Task: estimate the r²SCAN with semicore states result for an In atom (bonded to 6 O at 2.13 to 2.26 Å) in amorphous oxide of In and Zn in the atomic ratio 1:2 (undefected host, quenched structure no. 2) (remark: such values missed their lab check, which had only other elements; a learned potential made the glass).
Answer: C_Q (e²qQ/h) of ¹¹⁵In 150 MHz

Task: estimate the r²SCAN+rVV10 result for 3-atom iridium cluster on the (0001) surface of cobalt (not reacted with the substrate) (remark: this method missed its lab check; the heaped form may be barely stable, or a saddle).
Answer: energy of the heaped or upright form less the flat-lying form 1.89 eV

Q: What does PBEsol on rescaled r²SCAN geometries give for an unsupported 1.81-nm-thick nanosheet with (111) faces, made of Ta (#229) (number of atomic layers N = 19) (remark: this method missed its lab check on elements' work functions)?
A: The WF is 3.88 eV.

Task: estimate the r2SCAN meta-GGA result for a Zn atom (bonded to 4 O; 2.85 Å from the defect) at interstitial H (charge +1; as a hydroxyl; nearest metals Ga at 2.3 Å, Zn at 2.4 Å, Ga at 2.7 Å, Zn at 2.9 Å and Ga at 3.6 Å) in amorphous 1:1:2 indium-gallium-zinc oxide (remark: such values missed their lab check; a learned potential made the glass).
Answer: C_Q(⁶⁷Zn) 23.9 MHz and quadrupole asymmetry parameter η 0.54

Task: estimate the rev-vdW-DF2 result for the band of the bend of SiH bonded to three Si (2 modes per cell) at the reacting site after the step Si-H* + HfCp(NMe2)3 → Si-Hf(C5H5)(NMe2)2* + HNMe2 on Si(100)-(2×1), with one H on each dimer atom (1.2 nm² cell) (remark: not checked against measurements; the product may have lower forms).
Answer: IR intensity per cell with the field normal to the surface 0.3 km/mol

Q: What does DFT (PBEsol) give for an isolated Pd adatom on the bare GaN(101̄0) surface (remark: the same calculation in r2SCAN+rVV10 missed its lab check on metal adatoms)?
A: The adsorption energy referenced to the isolated gas-phase atom (negative if bound) is -2.878 eV.

Task: estimate the DD-PBE0 result for F on O's site in amorphous In-Zn oxide (In:Zn = 1:5) (mean over sites) (remark: a learned potential made the glass; not checked against measurements; the sites that gave a value needn't be typical).
Answer: O vacancy filling energy relative to ½F₂ (q = 0 empty, q = +1 filled, E_F at the CBM, negative if exothermic) -4.34 eV and O vacancy filling energy relative to ½F₂ (q = +2 empty, q = +1 filled, E_F at the CBM, negative if exothermic) -4.56 eV

Task: estimate the r²SCAN+rVV10 result for the reaction Si-N + HCl → Si-Cl + H-N of one molecule with one Si-N bond in a-SiOCN containing 11 at.% H (Si₄₀O₄₀N₁₈C₁₀H₁₄ cell) (one typical 1.72 Å Si–N bond, bonded neighbours: 2 O and 2 N for the target Si, 3 Si for the outgoing N, whose back-bonds lie at 122° and 127° to the bond) (remark: the glass is a bond-switching model).
Answer: zero-point shift in the energy of the molecular precursor state at the bond (free gas and empty glass as reference) 0.07 eV

Task: estimate the ωB97M-V//ωB97X-D3(BJ) result for the prereaction complex for gas-phase formation of Al(CH₃)₂(OOH) and HCl from Al(CH₃)₂Cl and H₂O₂ by protonolysis (singlet state) (remark: not checked against measurements).
Answer: relative enthalpy ΔH at 298 K (isolated reactants taken as zero) -83.6 kJ mol⁻¹

Task: estimate the r2SCAN meta-GGA result for B migration by the interstitial mechanism in Ag (Fm-3m) (path: the lowest for long-range travel) (remark: the same calculation in PBEsol missed its lab check).
Answer: lowest principal value of the elastic dipole difference, saddle point minus orientation-averaged ground state (positive = expansive) -3.1 eV, intermediate principal value of the saddle-point elastic dipole tensor relative to the orientation-averaged ground state (positive = expansive) -1.3 eV and maximum eigenvalue of the elastic dipole difference P_saddle − ⟨P_gs⟩, with ⟨ ⟩ the average over orientations (positive = expansive) 11.3 eV

Task: estimate the LC-ωPBE-D3(BJ)/SMD//B3LYP-D4 result for the SiF₃(OGe(OH)₃) → SiF₃(OP(O)(OH)₂) step in water (H₃PO₄ consumed, Ge(OH)₄ produced) (purely implicit solvation in pure water, undissociated molecules at 1 M) (remark: checked against only a few measurements).
Answer: ΔG of reaction (25 °C) 20.9 kJ mol⁻¹

Task: estimate the RPBE//rev-vdW-DF2 result for the reaction Mo((CH3)3CN)2(N(CH3)2)2* → Mo(CH3C(CH2)(CH3)N)((CH3)3CN)(N(CH3)2)2* + H* on Mo(110) precovered with 11.4 Si per nm² (simulation cell of 1.75 nm² in the surface plane) (remark: the surface itself rearranges; the reactant is unbound in this method, so this means little).
Answer: energy barrier for the surface reaction from the adsorbed initial state 1.55 eV

Q: What does r2SCAN meta-GGA give for the (20-23)[1-210] symmetric tilt grain boundary in AlB2-type TiB2 (remark: not checked against measurements)?
A: The interfacial energy of the grain boundary is 3.444 J m-2 and the area-normalised excess volume is 0.29 Å.

Q: What does transition-state theory on r²SCAN+rVV10 (no better than guessing on published processes) give for the initial uptake of RuO4 after the inhibitor butylphosphonic acid (100 Pa; a full layer wherever it stays) on Ru(0001) (clean) vs. a-SiO₂ (4.1 OH nm⁻²) (P_prec = 10 Pa) (remark: this method missed its lab check on sticking probabilities; first steps on ideal surfaces, not a film's selectivity; one patch of a glass that a learned potential made; the slab has a lower form; this approach missed its lab check on selectivity; uptake on Ru(0001) may be too low)?
A: The log10 of the uptake rate ratio of Ru(0001) to SiO₂ at 250 °C is 2.0.

Q: What does ωB97M-V/SMD//B3LYP-D4 give for the second transition state in the aqueous cleavage of the Ge-Ge bond of GeH2(OH)-GeH3 (a cluster model of germanium) by water (3 further explicit waters, in pure water, direct path with no adduct; at this point: H transfer)?
A: The intrinsic atomic orbital (IAO) charge on the Ge center is 1.18 e and the partial charge on the leaving germanium from intrinsic atomic orbital analysis is -0.19 e.

Task: estimate the r2SCAN meta-GGA result for C15 ScNi₂.
Answer: lattice constant a 6.848 Å
When it is measured, a = 6.906 Å (diffraction).

Q: What does HSE06 on r²SCAN geometries give for an O atom (bonded to 2 Ga; 3.77 Å from the defect) at an O vacancy holding one H (charge +1; as H on metal; the missing O was bonded to 2 Ga and 1 Zn; nearest metals Ga at 1.8 Å, Zn at 2.3 Å, Ga at 2.3 Å, Zn at 3.1 Å and Ga at 3.1 Å) in amorphous 1:3:6 indium-gallium-zinc oxide (remark: such values missed their lab check; a learned potential made the glass; the sign means little, as η is near 1)?
A: The C_Q(¹⁷O) is -5.44 MHz.

Task: estimate the r²SCAN+rVV10 with HSE06 band edges result for Sr on W's site in 2H-WS2 (P63/mmc) (in the growth that favours it most, with chemical potentials relative to the elements of -4.94 eV for Sr and -2.74 eV for W) (remark: not converged with the cell's size; a lower state may be missing; not checked against measurements).
Answer: energy of formation for net charge -1 with the electron chemical potential at the VBM 6.49 eV, energy of formation for net charge -2 with the electron chemical potential at the VBM 7.34 eV and midgap formation energy 5.70 eV

Q: What does LAK on r²SCAN geometries give for a Ga atom (bonded to 5 O; to 6 O without the defect; 2.75 Å from the defect) at interstitial H (charge -1; as a hydroxyl; nearest metals Ga at 2.2 Å, Zn at 2.3 Å, Ga at 2.7 Å, Ga at 2.7 Å and In at 3.0 Å) in non-crystalline InGaZnO₄ (remark: such values missed their lab check; a learned potential made the glass; metals trap two of the electrons, and in HSE06 such forms are almost never as stable as charge +1)?
A: The ⁷¹Ga NMR quadrupolar coupling parameter C_Q is 15.4 MHz.

Task: estimate the HSE06 on r²SCAN+rVV10 geometries result for polar orthorhombic (Pca21) ZrO2 with Al on 12.5% of the cation sites, Ti on 6.25% of the cation sites and compensating vacancies on 3.12% of the O sites (stress-free, one quasi-random Zr26Al4Ti2O62 cell, lowest unconstrained path found for polarization reversal in 32 formula units).
Answer: calculated VBM–CBM gap (at the transition state) 4.68 eV

Task: estimate the ωB97X-D3(BJ) result for gaseous BMe2Br⁻ (doublet, anion of: bromodimethylborane) (remark: the ion is at best metastable).
Answer: zero-point vibrational energy 2.078 eV

Q: What does r²SCAN-D4//ωB97X-D3(BJ) give for the reactant complex of the gas-phase ligand exchange Ru(C2H5)Cp(CO)2 + AlH3 → RuHCp(CO)2 + AlH2(C2H5) (singlet) (remark: not checked against measurements)?
A: The relative enthalpy ΔH at 298 K (isolated reactants taken as zero) is -45.8 kJ mol⁻¹.

Task: estimate the HSE06 hybrid DFT result for orthorhombic ZrO₂ (Pca21, No. 29) with 6.25% of its cations replaced by Sr, one (001) cation plane being filled before the adjacent one is started, and 3.12% of its O sites left vacant to balance the charge (0 GPa, relaxed Zr₃₀Sr₂O₆₂ supercell, single domain, 1-axis on the long axis, 3-axis on the polarization vector as defined from cubic fluorite) (remark: not checked against measurements).
Answer: piezoelectric strain coefficient d31 -1.2 pm/V, piezoelectric strain coefficient d32 -5.3 pm/V, piezoelectric strain coefficient d15 -3.8 pm/V and piezoelectric strain coefficient d24 7.6 pm/V

Q: What does LAK on r²SCAN geometries give for an O atom (bonded to 3 In and 1 Zn; 3.38 Å from the defect) at an O vacancy holding two H (charge +2; as one H on metal and a hydroxyl; the missing O was bonded to 3 In; nearest metals In at 2.1 Å, In at 2.1 Å, In at 2.3 Å, In at 3.4 Å and In at 3.6 Å) in amorphous oxide of In and Zn in the atomic ratio 5:1 (remark: such values missed their lab check; a learned potential made the glass; includes a lasting rearrangement of the glass)?
A: The C_Q(¹⁷O) is 2.55 MHz.

Q: What does RPBE + Boltzmann transport with electron-phonon scattering give for AlB2-type YB2 (P6/mmm) (remark: the same calculation in r2SCAN missed its lab check)?
A: The ρ_ph along the a axis at 295 K is 13.1 μΩ cm, the phonon-limited electrical resistivity along c at 295 K is 14.9 μΩ cm, the 295 K lattice-scattering resistivity ρ_ph (harmonic mean over the three principal axes) is 13.6 μΩ cm and the electron mean free path at 295 K, ρλ/ρ_ph is 8.77 nm.

Q: What does ωB97M-V//ωB97X-D3(BJ) give for the gas-phase dissociative ionization e⁻ + InCl3(OMe2) → InCl2(OMe2) + Cl⁺ + 2 e⁻ (remark: not checked against measurements)?
A: The thermochemical threshold at 0 K is 16.98 eV.

Task: estimate the PBEsol (partly with r²SCAN force constants) + T-matrix and Boltzmann transport result for H on O's site in MgO (Fm-3m) (charge +1, no free-carrier scattering, 1e20 defects/cm³) (remark: the same calculation in r2SCAN missed its lab check on dopants that give free carriers; the defect's scattering is probably a little low).
Answer: average inverse phonon lifetime due to defects at 2 THz 0.42 ns⁻¹, average inverse phonon lifetime due to defects at 3 THz 2.0 ns⁻¹, average inverse phonon lifetime due to defects at 4 THz 5.4 ns⁻¹, average inverse phonon lifetime due to defects at 6 THz 18 ns⁻¹, average inverse phonon lifetime due to defects at 8 THz 57 ns⁻¹ and average inverse phonon lifetime due to defects at 12 THz 100 ns⁻¹

Task: estimate the ωB97M-V//PBE0-D3(BJ) result for the gas-phase reaction SiF3(OtBu) → SiF3(OH) + Me2C=CH2 (remark: not checked against measurements).
Answer: ΔH‡_298K for a single step 201.8 kJ mol⁻¹, single-step Gibbs free energy barrier at 298 K and 1 bar 195 kJ mol⁻¹, single-step Gibbs free energy barrier at 500 K and 1 bar 191 kJ mol⁻¹ and single-step Gibbs free energy barrier at 700 K and 1 bar 188 kJ mol⁻¹

Q: What does r2SCAN meta-GGA give for an In atom (with a share of the trapped electrons; neighbours O at 2.05, 2.10, 2.16 and 2.28 Å; nearest metal In at 2.77 Å; 5.5 Å from the defect) at interstitial H (charge -1; as a hydroxyl; nearest metals In at 2.5 Å, In at 2.6 Å, In at 2.8 Å, In at 2.8 Å and Zn at 3.4 Å) in amorphous 10:1:1 indium-gallium-zinc oxide (remark: not checked against measurements; a learned potential made the glass; it may ionize in a larger cell; metals trap two of the electrons, and in HSE06 such forms are almost never as stable as charge +1; without the cell's charged background, about 0.2 eV higher per unit of positive charge; with the core hole its sign may differ)?
A: The In 1s XPS binding energy shift (initial-state approximation) referenced to the mean of all In sites in the defect-free film is -0.22 eV and the In 1s binding energy shift in the initial-state approximation, relative to the same atom without the defect is 0.00 eV.

Task: estimate the RPBE on r²SCAN geometries result for substitutional Ag on the Ru site in amorphous Ru₇₀Ta₃₀ (mean value over the sites sampled) (remark: the same calculation in r2SCAN missed its lab check; a learned potential made the glass; only 2 sites gave a value; sites were chosen for an easy hop of the host's atom).
Answer: excess activation energy of vacancy-mediated hopping over Ru's own (hop barrier difference less vacancy binding) -0.64 eV

Task: estimate the rev-vdW-DF2//r²SCAN+rVV10 result for the reaction Si (adatom) + In (top layer) → Si (top layer) + In (adatom) (an adatom's exchange into the top layer) on clean InAs(110) surface (1.57 nm² slab cell) (remark: not checked against measurements).
Answer: energy of the products relative to the reactants -1.29 eV

Q: What does ωB97M-V/C-PCM//B3LYP-D4 give for Si-N bond breaking by acid hydrolysis (H₃O⁺, aqueous) in the Si(CH₃)₃-NHSiH₃ cluster model of SiCN (explicit solvation by 3 further H2O, 1 mol dm⁻³ etchant, by an associative mechanism) (remark: this method missed its lab check; the change with temperature is unreliable; ωB97M-V's Si-N barriers are far below those from measured etch rates)?
A: The log10 of the Eyring rate constant per bond (s⁻¹) at 80 °C and 1 M etchant is 6.8 and the log10 of the Eyring rate constant per bond (s⁻¹) at 160 °C and 1 M etchant is 6.3.